gamma-yttrium pyrosilicate by r2SCAN+rVV10 → volume per atom 12.8 Å³/atom; vs experiment: Y2Si2O7 (C2/m): volume = 12.92 Å³/atom (280 K, diffraction)
Ca5OS4 (I4/mmm) by DFT (PBEsol) → volume per atom 20.9 Å³/atom
Co3Pd3In2Sb2 (Pmm2) by PET-OMat-S (machine-learned potential) (remark: without LO-TO splitting) → top zone-centre optical mode 298 cm^-1
Ti2RhCu (P4/mmm) by MACE-MPA-0 (machine-learned potential) → isotropic shear modulus μ (Hill approximation) 25.40 GPa, Young's modulus (Voigt–Reuss–Hill average) 71.95 GPa, single-crystal elastic constant C11 151.7 GPa, single-crystal elastic constant C12 146.4 GPa, single-crystal elastic constant C13 136.4 GPa, single-crystal elastic constant C33 152.5 GPa
nickel indium sulfide (NiIn2S4) (Fd-3m) by HSEsol → magnetic moment 0.29 Bohr magnetons per atom
titanium disilicide (TiSi2) (Immm) by DFT (PBEsol) → DOS at the Fermi level 0.466 states/eV per atom, average v_F 6.076 10⁵ m/s
Hf2NbTa2C5 (Imm2) by PET-OMAD-S (machine-learned potential) → lowest ω_opt(Γ) (< 0 if imaginary) 103.2 cm^-1
Mn2CoNi (Pmmm), at p = 12 GPa by PW91 → magnetic moment 0.00 Bohr magnetons per atom
RuSi2 (Fm-3m), in the CoSi2 lattice by DFT (PBEsol) → DOS within ~0.2 eV of E_F 0.593 states/eV per atom, average v_F 6.435 10⁵ m/s
tetragonal BaTiO3 (P4mm), -1% biaxial strain in the (001) plane by DFT (PBEsol) → strain energy per atom 2.443 meV/atom, ⟨σ_∥⟩ (tension positive) -2.965 GPa
NbTi3Si2Ge2 (Pmmm) by r2SCAN meta-GGA → largest Ti–ligand distance in the first coordination shell 2.979 Å
stannic oxide (SnO2) (P-3m1) by HSE06@PBE → computed VBM–CBM gap 3.31 eV; vs experiment: SnO2 (P42/mnm): band gap = 3.5 eV (n-type electrode)
Zn2BiBr (R3m) by PBE+rVV10L → formation energy per atom -0.14 eV/atom
MgTiInC (P-6m2) by DFT (PBEsol) → volume per atom 16.0 Å³/atom
NdFeSi (P4/nmm), ε_biax = -3% in the (001) plane by DFT (PBE) → volume per atom 18.4 Å³/atom
SnCd2SeTe2 (P-3m1) by DFT (PBEsol) → formation energy per atom -0.33 eV/atom
CoCu (P-6m2) by DFT (PBEsol) → magnetic moment 0.77 Bohr magnetons per atom
In2SbAs (P-4m2) by DFT (PBE) → total energy with respect to the I-42d structure 13.22 meV/atom
2H-silicon carbide by DFT (PBE) → computed VBM–CBM gap 2.29 eV; vs experiment: band gap = 3.3 eV (2H, 298 K, indirect, approximate)
TiSnS4, nanosheet, in the ZrSnS4 lattice by PW91 → ionization energy 6.65 eV
LaY2LuO6 (P3m1), +1.5% uniaxial strain along [0001] by DFT (PBE) → strain energy per atom 1.035 meV/atom, applied uniaxial stress (σ > 0 for tension) 1.710 GPa
Mg6ZnS7 (R-3m) by DFT (PBE) → directionally averaged hole effective mass (harmonic mean) 0.928 m0
LiAlO2 (P63/mmc) by MACE-MPA-0 (machine-learned potential) → volume per atom 10.1 Å³/atom; vs experiment: LiAlO2 (P41212): volume = 10.43 Å³/atom (345 K, diffraction)
2H-tungsten disulphide (P63/mmc) by HSE06 hybrid DFT → computed VBM–CBM gap 1.50 eV; vs experiment: band gap = 1.35 eV (indirect)
hafnium mononitride (HfN) (P63/mmc), uniaxial strain ε = +2.4% along [0001] by LAK (remark: doubtful) → average v_F 5.129 10⁵ m/s
titanium orthosilicate (TiSiO4) (Cmmm) by PBE0 → computed VBM–CBM gap 3.41 eV
Nb3Zn (Pmm2) by DFT (PBEsol) → computed VBM–CBM gap 0.00 eV
ScInAlN3 (I4mm) by DFT (PBEsol) (remark: doubtful) → directionally averaged hole effective mass (harmonic mean) 0.589 m0
La2FeAlO6 (R-3) by CHGNet 0.3.0 (machine-learned potential) (remark: without LO-TO splitting) → top zone-centre optical mode 740 cm^-1
SnSi5C6 (Cm) by GFN1-xTB (tight binding) → conduction-band effective mass 0.44 m0
CoPdNiSi6 (Imm2) by r2SCAN meta-GGA → largest Ni–ligand distance in the first coordination shell 2.349 Å
MoWO4 (Pc) by DFT (PBEsol) (remark: doubtful: it includes the strain energy of another functional's geometry) → formation energy per atom -1.74 eV/atom